Crystal & Symmetry & Case & Method & Remark & Result & experiment \\
\hline
Cd$_{3}$Zn$_{2}$S$_{4}$Te & R3m, rhombohedral & - & DFT (r2SCAN) & - & E$_{form}$ -0.78 eV/atom & - \\
Hf3Sn & Pm-3m & - & hybrid DFT (HSE06) & - & mean carrier speed at the Fermi energy 3.862 10⁵ m/s & - \\
LiZn$_{2}$ScSe$_{4}$ & I$\bar{4}$2m, tetragonal & under 1 GPa & PBEsol0 & - & atomic volume 23.3 A^3/atom & - \\
ZrNi$_{5}$ & Cmmm, orthorhombic & - & vdW-DF-cx & doubtful: it includes the strain energy of another functional's geometry & E$_{form}$ -0.28 eV/atom & ZrNi5 (F-43m): formation enthalpy = -209.9 kJ/mol (powder, calorimetry) \\
Sn2SeTe & Pmmn & - & DFT (PBEsol) & - & atomic volume 28.8 A^3/atom & - \\
L12 CrPd3 & Pm-3m & -1% uniaxial strain along [001] & DFT (r2SCAN) & - & net magnetic moment μ 0.00 μB per atom & - \\
NbOCl$_{2}$Br & C2/m, monoclinic & under 4 GPa & DD-r²SCANH & - & theoretical band gap 3.55 eV & - \\
MgZrIrAl & F$\bar{4}$3m, cubic & - & SG4 & - & elastic tensor component C$_{44}$ 103.8 GPa; Poisson's ratio (Voigt–Reuss–Hill average) 0.308; longitudinal wave velocity of the polycrystalline aggregate 5.308 km/s; polycrystalline transverse sound velocity 2.796 km/s; Debye temperature from elastic wave velocities 366.7 K & - \\
Sc$_{2}$N & I4$_{1}$/amd, tetragonal & - & hybrid DFT (HSE06) & doubtful: it includes the strain energy of another functional's geometry & E$_{form}$ -1.35 eV/atom & - \\
Ta2Li & P21/m & at 5 GPa & MS-PBEl & - & atomic volume 16.6 A^3/atom & - \\
TiNbGa2As2 & P4mm & on the lattice of TiNbSi2As2 & DFT (r2SCAN) & - & DOS near E$_{F}$ (about ±0.2 eV) 0.426 states/eV per atom & - \\
Ti4Cd3 & P6/mmm & - & DFT (PBEsol) & - & net magnetic moment μ 0.12 μB per atom & - \\
Ga$_{2}$NSb & Pmc2$_{1}$, orthorhombic & under 6 GPa & DFT (r2SCAN) & - & d$_{max}$ from N to its first coordination shell 2.037 Å; volumetric strain -5.724 % & - \\
BSb & R-3m & - & r²SCAN+D3(BJ) & - & DOS near E$_{F}$ (about ±0.2 eV) 0.038 states/eV per atom & - \\
Hg$_{2}$CdZnO$_{4}$ & I$\bar{4}$2m, tetragonal & - & DFT (PBEsol) & - & atomic volume 15.5 A^3/atom & - \\
Hf$_{3}$NbC$_{2}$N$_{2}$ & P4/mmm, tetragonal & - & hybrid DFT (HSE06) & - & atomic volume 11.7 A^3/atom & - \\
InBiO4 & Cmmm & - & DFT (r2SCAN) & without LO-TO splitting & ω$_{max}$(Γ) 679 cm^-1 & - \\
Mg$_{3}$Sc$_{2}$O$_{6}$ & R3m, rhombohedral & - & DFT (PBEsol) & - & theoretical smallest direct gap 2.888 eV & - \\
CuBiS$_{2}$ & Pnma, orthorhombic & under 1.5 GPa & HISS & - & theoretical band gap 1.57 eV & CuBiS2 (Pnma) at ambient pressure: band gap = 1.65 eV (approximate value) \\
MgMoSe$_{4}$ & P2/c, monoclinic & - & PET-OMAD-S (machine-learned potential) & - & bulk modulus B$_{0}$ 54 GPa & - \\
TiNbGaAl & Pmmm, orthorhombic & +2% (100) biaxial strain, out-of-plane dimension fixed & DFT (PBEsol) & without LO-TO splitting & ω$_{max}$(Γ) 305 cm^-1 & - \\
InBSb$_{2}$ & P$\bar{4}$m2, tetragonal & ε_[001] = +0.8%, uniaxial & hybrid DFT (HSE06) & - & DOS near E$_{F}$ (about ±0.2 eV) 0.037 states/eV per atom & - \\
NbRhNi & P6$_{3}$/mmc, hexagonal & - & DFT (LDA) & - & E$_{form}$ -0.39 eV/atom & - \\
NbRhPtZn & I$\bar{4}$m2, tetragonal & - & DFT (r2SCAN) & - & E$_{form}$ -0.64 eV/atom & - \\